{"formula": "Ba4B11O20F", "sg": "Cmc21", "xc": "r²SCAN+rVV10", "atomization energy per atom [eV/atom]": 6.72}
{"formula": "Y211", "sg": "Pnma, No. 62", "xc": "PBE+D3", "computed minimum direct band gap [eV]": 0.87}
{"formula": "CaMg₂Bi₂", "sg": "P3̄m1, No. 164", "xc": "HSE06", "computed minimum direct band gap [eV]": 1.06}
{"formula": "LiEuPSe4", "sg": "Ama2", "xc": "vdW-DF3-opt2", "spin magnetic moment of Eu [Bohr magnetons]": 6.73}
{"formula": "A15 Mo3Ga", "sg": "Pm-3n", "xc": "optB88-vdW", "cell volume per atom [Å³/atom]": 15, "experimental value": "volume 15.05 Å³/atom (45 K, diffraction)"}
{"formula": "cobalt antimonate", "sg": "P4₂/mnm, No. 136", "xc": "r²SCAN+rVV10", "cell length a [Å]": 4.646, "c [Å]": 9.318, "experimental value": "a = 4.64, c = 9.25 Å (trirutile)"}
{"formula": "goslarite (ZnSO₄·7H₂O)", "xc": "PBE", "cell length a [Å]": 6.792, "lattice constant b [Å]": 11.998, "c [Å]": 12.267}
{"formula": "D022 NbAl3", "sg": "I4/mmm", "xc": "PBEsol", "cell length a [Å]": 3.825, "experimental value": "a = 3.845, c = 8.601 Å (D0_22)"}
{"formula": "tetragonal bismuth oxychloride", "sg": "P4/nmm, No. 129", "xc": "MS2", "cell length a [Å]": 3.881, "c [Å]": 7.560, "experimental value": "a = 3.892, c = 7.376 Å (tetragonal, powder, XRD)"}
{"formula": "Ni₂ZrAl", "sg": "Fm3̄m, No. 225", "xc": "BLYP", "cell length a [Å]": 6.203, "experimental value": "a = 6.12 Å"}
{"formula": "antifluorite Li2S", "sg": "Fm-3m", "xc": "optB88-vdW", "E_f [eV/atom]": -1.5, "experimental value": "formation enthalpy -441.4 kJ/mol (298.15 K)"}
{"formula": "Na", "sg": "Im-3m", "xc": "r2SCAN", "cell length a [Å]": 4.224, "experimental value": "a = 4.28 Å (bcc, 298 K)"}
{"formula": "AuCu3-type YbIn₃", "xc": "revTPSS", "cell volume per atom [Å³/atom]": 23, "experimental value": "volume 24.60 Å³/atom (diffraction)"}
{"formula": "copper(II) metaarsenite", "sg": "P4₂/mbc, No. 135", "xc": "revPBE+D3", "spin magnetic moment of Cu [Bohr magnetons]": 0.63}
{"formula": "FeB-type YNi", "sg": "Pnma, No. 62", "xc": "PBE0", "cell length a [Å]": 6.903, "lattice constant b [Å]": 4.332, "c [Å]": 5.327, "experimental value": "a = 7.12 Å (single crystal, single-crystal rotation and Weissenberg X-ray photographs, on the paper's own axes)"}
{"formula": "double perovskite cesium sodium iron chloride", "sg": "Fm3̄m, No. 225", "xc": "LDA", "cell volume per atom [Å³/atom]": 25, "experimental value": "volume 27.64 Å³/atom (300 K, diffraction)"}
{"formula": "chalcopyrite silver indium selenide", "sg": "I4̄2d, No. 122", "xc": "HSE06+D3", "cell volume per atom [Å³/atom]": 27, "experimental value": "volume 27.00 Å³/atom (diffraction)"}
{"formula": "yttrium chloride", "sg": "C2/m, No. 12", "xc": "HSE06+D3", "E_f [eV/atom]": -2.6, "experimental value": "formation enthalpy -982 kJ/mol, or -2.54 eV/atom (298 K)"}
{"formula": "B2 YAu", "sg": "Pm-3m", "xc": "optB86b-vdW", "cell length a [Å]": 3.571, "experimental value": "a = 3.559 Å (CsCl type, 298 K)"}
{"formula": "B33 ZrNi", "xc": "optB86b-vdW", "cell volume per atom [Å³/atom]": 16, "experimental value": "volume 16.65 Å³/atom (diffraction)"}
{"formula": "AgBiP₂Se₆", "sg": "R3̄, No. 148", "xc": "r²SCAN+D3", "computed band-gap energy [eV]": 1.7, "experimental value": "band gap 1.6 eV (an indirect gap, at 20 K, by optical transmission, on a thin flake)"}
{"formula": "sodium indate", "sg": "R3̄m, No. 166", "xc": "BEEF-vdW", "cell volume per atom [Å³/atom]": 13}
{"formula": "TlTiO(PO4)", "sg": "Pna21", "xc": "r2SCAN", "cell volume per atom [Å³/atom]": 14, "experimental value": "volume 13.72 Å³/atom (293 K, diffraction)"}
{"formula": "2H-SnS2", "sg": "P-3m1", "xc": "optB88-vdW", "E_f [eV/atom]": -0.4, "experimental value": "formation enthalpy -154 kJ/mol (298 K)"}
{"formula": "D022 VNi₃", "xc": "rVV10", "E_f [eV/atom]": -0.2}
{"formula": "ScAu", "sg": "Pm-3m", "xc": "revPBE", "cell volume per atom [Å³/atom]": 20, "experimental value": "volume 19.14 Å³/atom (diffraction)"}
{"formula": "Ba3ZnSb2O9", "sg": "P63/mmc", "xc": "HSEsol", "computed minimum direct band gap [eV]": 4.41}
{"formula": "M-type hexaferrite SrFe₁₂O₁₉", "xc": "revPBE+D3", "remark": "D3 may have made this false", "computed band-gap energy [eV]": 0.0, "experimental value": "smallest direct gap 1.7 eV"}
{"formula": "FeO", "sg": "Fm-3m", "xc": "LDA", "orientation-averaged shear modulus G [GPa]": 79.7, "effective isotropic Young modulus Y [GPa]": 213, "Poisson's ratio (polycrystalline average)": 0.337, "C11 [GPa]": 291, "C12 [GPa]": 121, "C13 [GPa]": 197, "experimental value": "shear modulus 47 GPa (wüstite, 298 K, polycrystalline average), C11 217 GPa (wüstite, single crystal), C12 121 GPa (cubic, 298 K, Fe1-xO)"}
{"formula": "CsCl-type nickel monoaluminide", "xc": "r2SCAN", "cell volume per atom [Å³/atom]": 12, "experimental value": "volume 11.96 Å³/atom (diffraction)"}
{"formula": "B20 cobalt monosilicide", "sg": "P2₁3, No. 198", "xc": "HSE06+D3", "cell volume per atom [Å³/atom]": 11}
{"formula": "CsCl-type cesium bromide", "sg": "Pm3̄m, No. 221", "xc": "MS2", "E_f [eV/atom]": -1.9, "experimental value": "formation enthalpy -405.8 kJ/mol (298 K)"}